Calculated properties

GeSiO4 (P2) / r2SCAN / atomic volume 13.1 Å³/atom
LiFeP (#129) / PBEsol / atomic volume 13.1 Å³/atom
ordered Sn0.25Ge0.75 (#156) / LDA / atomic volume 24.9 Å³/atom
AuAgZn2 (#225) / PBE+D3 / atomic volume 15.7 Å³/atom; vs observed: volume 15.60 Å³/atom (diffraction)
diniobium nitride (#164) / PBEsol / atomic volume 13.4 Å³/atom
ordered W0.5Mo0.5O3 (#123), at 9 GPa / PET-OMat-S (machine-learned potential) / atomic volume 13.6 Å³/atom
Cs4PF (#31), +4.5% biaxial strain in the (001) plane / MACE-MPA-0 (machine-learned potential) (remark: doubtful: it relaxed to a cell whose proportions differ from the given one's by over 8%) / atomic volume 53.2 Å³/atom
δ-yttrium dihydride / MS2 / atomic volume 11.6 Å³/atom; vs observed: volume 12.02 Å³/atom (diffraction)
GaAl2P3 (#156) / PBEsol / atomic volume 20.4 Å³/atom
Pd3Sn (#59), +1.6% biaxial strain in the (100) plane / PET-OMat-S (machine-learned potential) / atomic volume 16.7 Å³/atom; vs observed: unstrained Pd3Sn (Pm-3m): volume 15.71 Å³/atom (diffraction)
ordered AgCl0.8Br0.2 (#139) / r2SCAN / atomic volume 21.9 Å³/atom
magnesium metagermanate (#99) / PBE+D3(BJ) / atomic volume 11.4 Å³/atom; vs observed: MgGeO3 (C2/c): volume 10.88 Å³/atom (293 K, diffraction)
Ta2O5 (Cmmm), +1% biaxial strain in the (100) plane / optB88-vdW / atomic volume 14.0 Å³/atom; vs observed: unstrained Ta2O5 (Pmmm): volume 12.73 Å³/atom (diffraction)
Ta2NbCo9 (#164) / SevenNet-0 (machine-learned potential) / atomic volume 12.1 Å³/atom
Si (Pm-3m), -2% biaxial strain in the (111) plane / PBEsol / atomic volume 15.9 Å³/atom; vs observed: unstrained Si (Fd-3m): volume 20.02 Å³/atom (300 K, diffraction)
2H-copper aluminum oxide, +2% biaxial strain in the (0001) plane / CHGNet 0.3.0 (machine-learned potential) / atomic volume 10.5 Å³/atom; vs observed: unstrained CuAlO2 (P63/mmc): volume 9.99 Å³/atom (diffraction)
ilmenite NiTiO3 (R-3), -2.4% biaxial strain in the (0001) plane / rigid-ion Morse (force field) / atomic volume 10.1 Å³/atom; vs observed: unstrained NiTiO3 (R-3): volume 10.08 Å³/atom (diffraction)
Sc3PbC (#221) / r2SCAN / atomic volume 18.9 Å³/atom
half-Heusler yttrium platinum bismuthide / r2SCAN / atomic volume 25.1 Å³/atom
AgCu2Ge (#6), -4.5% uniaxial strain along [010] / PET-OMAD-S (machine-learned potential) / atomic volume 13.9 Å³/atom
K3NaS2O8 (P-3m1) / optB88-vdW / atomic volume 14.4 Å³/atom; vs observed: volume 14.59 Å³/atom (diffraction)
zinc germanium nitride (#156) / AM05 / atomic volume 11.6 Å³/atom; vs observed: ZnGeN2 (Pna21): volume 11.40 Å³/atom (diffraction)
tantalum carbide (#160) / r2SCAN / atomic volume 13.9 Å³/atom; vs observed: TaC (Fm-3m): volume 11.04 Å³/atom (diffraction)
TiTaCo8Cu2 (#160), -3% uniaxial strain along [0001] / PBEsol / atomic volume 11.3 Å³/atom
LaMnCu2 (#123) / PBEsol (remark: not the ground state) / atomic volume 17.0 Å³/atom
ordered InSb0.5As0.5 (#115) / RPBE / atomic volume 33.8 Å³/atom
ZrC (R-3m) / PBEsol / atomic volume 16.4 Å³/atom; vs observed: ZrC (Fm-3m): volume 12.98 Å³/atom (298 K, diffraction)
HfZrC2 (P4/mmm) / PBE / atomic volume 12.8 Å³/atom
In2GaP3 (Imm2) / PET-MAD-S 1.6 (machine-learned potential) / atomic volume 23.8 Å³/atom
ordered PdGe0.5Si0.5 (#11), +2.4% biaxial strain in the (001) plane / PBEsol / atomic volume 15.5 Å³/atom
ordered Ta0.25Nb0.75N (#156), at 3 GPa / PET-OMAD-S (machine-learned potential) / atomic volume 10.5 Å³/atom
titanium orthosilicate (#65), -3% biaxial strain in the (001) plane / PET-MAD-S 1.6 (machine-learned potential) / atomic volume 8.7 Å³/atom